Simulation summary

* AgAlTe2 [R-3m], Bi substituting for Te, 1 in 14: r2SCAN (remark: doubtful: it includes the strain energy of another functional's geometry) substitutional energy 1.47 eV
* dinickel boride [I4/mcm, No. 140], P-on-B substitution (PB), 1 in 8: PBE DOS within ~0.4 eV of EF 0.569 states/eV per atom
* (010) MgSn₂O₃ surface [P2₁/m, No. 11], 8.0 Å film: PBE0@PBE calculated minimum direct band gap 2.661 eV
* CsKAgScCl₆ [F-43m, No. 216], Hg-on-Ag substitution (HgAg), 1 in 4: PBE (remark: doubtful) substitutional energy 0.98 eV
* Sn2CGe [P3m1], Bi substituting for Ge, 1 in 9: PBEsol (remark: doubtful: it includes the strain energy of another functional's geometry) substitutional energy 1.16 eV
* MgZnO₂ [R-3m, No. 166], under +1% of biaxial strain in the (0001) plane ({111} on the underlying cubic axes): PBE unit-cell edge length a 3.072 Å, cell parameter along the c axis 14.73 Å
* (010) InSn surface [C2/m, No. 12], 8.5 Å film: WC calculated bandgap energy 0.00 eV [measured: bulk InSn (phase not stated): band gap 0 eV (a metal, no gap)]
* Janus SnSSe [P3m1, No. 156], two-dimensional (2D) nanosheet, 3 layers: PBEsol+D3(BJ) (remark: doubtful) VBM depth below vacuum 5.61 eV
* WSSe [P-3m1], sheet, 4 layers: r²SCAN+D3(BJ) cleavage energy 0.49 J/m2
* 2H-MoTe2 [P63/mmc], under +2% of biaxial strain in the (0001) plane: PBE0@PBE calculated largest energy gap near the Fermi level 1.655 eV, calculated E_LUMO − E_HOMO 1.655 eV [measured: unstrained MoTe2 (2H, P63/mmc): band gap 1.0 eV]
* (001) cadmium monoxide surface [Fm-3m, No. 225], 7.2 Å film: optB86b-vdW electron work function 5.19 eV
* (100) BaCu₂S₂ surface [I4/mmm, No. 139], 3.9 Å film: rSCAN electron affinity (EA) 1.64 eV
* (100) TiMo surface [Cmmm, No. 65], 4.8 Å film: LDA electron work function 3.20 eV
* LiCa₄GaAs₄ [Cm, No. 8], neutral Ca vacancy (VCa) (6-fold site), 30-atom cell: PBE calculated largest energy gap near the Fermi level 0.241 eV, calculated E_LUMO − E_HOMO 0.000 eV
* TiMoN [Imma, No. 74]: SevenNet-l3i5 (machine-learned potential) K0 228 GPa
* SnSi7Ge8 [F-43m]: PBE electron effective mass 0.18 mₑ
* InGa₃Se₄ [P3m1, No. 156], neutral Ga vacancy (VGa) (site 1 of 3), 32-atom cell, from the pure elements: PBE+D3(BJ) defect formation energy 2.46 eV
* MoSeTe [R3m, No. 160], two-dimensional (2D) nanosheet, 2 layers: PBEsol (remark: doubtful) VBM depth below vacuum 5.41 eV
* GeSi3O8 [Cmmm], Sb substituting for Si (site 1 of 2), 1 in 6: HSE06 calculated largest energy gap near the Fermi level 3.308 eV, calculated E_LUMO − E_HOMO 0.000 eV
* In2SeS [Pmn21]: HSE06@PBE calculated minimum direct band gap 1.985 eV
* Ga4TeSe3 [P3m1], neutral Ga vacancy (site 3 of 4), 32-atom cell, from the pure elements: PBE+D3(BJ) defect formation energy 2.47 eV
* (110) L10 PdAu surface, 10.0 Å film: r2SCAN (remark: doubtful: it includes the strain energy of another functional's geometry) surface energy per unit area 1.42 J/m2
* BiSb₃SeTe₅ [Cm, No. 8], neutral Li interstitial defect (Liᵢ), 30-atom cell: PBE+D3(BJ) largest atomic shift in the host crystal 0.169 Å
* (101) FeCu₄Al₅ surface [P4/mmm, No. 123], 5.7 Å film: r2SCAN (remark: doubtful) electron work function 4.28 eV
* β-PtI2 [P21/c], (110) surface, 10.3 Å film: optB88-vdW surface energy per unit area 0.34 J/m2
* BaSi [Cmcm]: SevenNet-0 (machine-learned potential) atomic volume 31.8 Å³ per atom [measured: volume 30.97 Å³/atom (diffraction)]
* (111) gold surface, 9.5 Å film: r²SCAN+D3(BJ) DOS within ~0.2 eV of EF 0.294 states/eV per atom
* HfSn₂S₄Se₂, neutral antisite Se on the S sublattice (SeS) (site 3 of 4) in a sheet, 27-atom cell: HSE06 (remark: doubtful) VBM depth below vacuum 6.88 eV
* SiSSe [P3m1], sheet, 2 layers: PBE+D3(BJ) nearest-neighbor distance averaged over all atoms 2.375 Å, out-of-plane distance between the outermost atoms 8.661 Å, average interlayer spacing 5.897 Å
* Cs₄H₄SeS₃O₁₆ [P1, No. 1]: PBE formation energy from the elements -1.37 eV per atom
* CoNiGeSi [Pmc2₁, No. 26]: PBE unit-cell edge length a 3.277 Å, b-axis length 5.899 Å, cell parameter along the c axis 5.281 Å, density 7.102 g cm⁻³, nearest-neighbor distance averaged over all atoms 2.309 Å, shortest interatomic distance d_min 2.294 Å
* Sn₅ZnO₆ [Pm, No. 6], two-dimensional (2D) nanosheet, 1 layer: r2SCAN (remark: doubtful) VBM depth below vacuum 5.40 eV